DFT results

DFT (r2SCAN) run on InI in Fm-3m, cubic finished: computed band gap = 1.46 eV
DFT (r2SCAN) run on TbNiGe2 in Cmcm (remark: 4f levels left out) finished: computed band gap = 0.00 eV
r2SCAN+rVV10 run on K2Pt3 in P-3m1, trigonal finished: computed band gap = 0.00 eV
hybrid DFT (HSE06) run on In(SO4)(OH) in Cc finished: computed band gap = 5.67 eV
r2SCAN+rVV10 run on K2Au2ZrTe4 in C2, monoclinic finished: computed band gap = 1.22 eV
DFT (r2SCAN) run on Li2PbZnO4 in I-4, tetragonal finished: computed band gap = 1.32 eV
DFT (r2SCAN) run on KBiCo2O6 in C2/m, monoclinic, NM calculation finished: computed band gap = 1.66 eV
DFT (r2SCAN) run on NiPtGa2 in Fm-3m finished: computed band gap = 0.00 eV
hybrid DFT (HSE06) run on AgZn2InTe4 in I-42m, tetragonal finished: computed band gap = 1.47 eV
DFT (PBE) run on Mg3Cu5As4 in Pm, monoclinic finished: computed band gap = 0.00 eV
hybrid DFT (HSE06) run on TlCuWS4 in I-4, tetragonal finished: computed band gap = 2.15 eV
hybrid DFT (HSE06) run on β-PbO in Pbcm, orthorhombic finished: computed band gap = 2.96 eV [experiment: band gap 2.67 eV (orthorhombic, 300 K, indirect)]
hybrid DFT (HSE06) run on Lu2CBr2 in R-3m finished: computed band gap = 1.60 eV
hybrid DFT (HSE06) run on Pb5Mg2O12 in C2/m, monoclinic finished: computed band gap = 1.81 eV
DFT (r2SCAN) run on PaSb in Fm-3m, cubic finished: computed band gap = 0.00 eV
r2SCAN+D4 run on BN in P63/mmc, hexagonal finished: computed band gap = 4.09 eV [experiment: band gap 6.0 eV (hexagonal)]
hybrid DFT (HSE06) run on TlMg2H2F7 in Amm2, orthorhombic finished: computed band gap = 5.28 eV
hybrid DFT (HSE06) run on Ba2O(CO3) in Fmm2, orthorhombic finished: computed band gap = 3.85 eV
DFT (r2SCAN) run on Pd4InGaAl2 in P21 finished: computed band gap = 0.00 eV
DFT (r2SCAN) run on ZnSbAsO6 in P312 finished: computed band gap = 2.56 eV
DFT (r2SCAN) run on MgTa2O6 in P-31m, trigonal finished: computed band gap = 4.13 eV [experiment: MgTa2O6 (P42/mnm): band gap 4.28 eV (absorption edge in optical transmission)]
DFT (r2SCAN) run on TbCo2Ge2 in I4/mmm, tetragonal (remark: 4f levels left out) finished: computed band gap = 0.00 eV
DFT (r2SCAN) run on TbOs2Si2 in I4/mmm (remark: 4f levels left out) finished: computed band gap = 0.00 eV
r2SCAN+rVV10 run on ThRuTe in P4/nmm, tetragonal finished: computed band gap = 0.00 eV
HSE06+D3 run on SnO2 in P42/nmc, tetragonal finished: computed band gap = 2.90 eV [experiment: SnO2 (P42/mnm): band gap 3.6 eV (bulk)]
hybrid DFT (HSE06) run on BiIn11Ge12O42 in P-3m1 finished: computed band gap = 2.54 eV
hybrid DFT (HSE06) run on CuGa5Te8 in P-42m, tetragonal finished: computed band gap = 1.00 eV
hybrid DFT (HSE06) run on CaMg2Sb2 in P-3m1, trigonal finished: computed band gap = 1.34 eV
hybrid DFT (HSE06) run on marcasite-type RuP2 finished: computed band gap = 1.06 eV [experiment: optical gap 1.0 eV (298 K, approximate, sintered sample, diffuse reflectance)]
DFT (r2SCAN) run on NbI2 in F-43m, cubic finished: computed band gap = 1.24 eV
DFT (PBEsol) run on Pd9B in P-31m, trigonal finished: computed band gap = 0.00 eV
DD-RSH-CAM with spin-orbit coupling run on TlBiCl6 in C2/m, monoclinic finished: computed band gap = 3.31 eV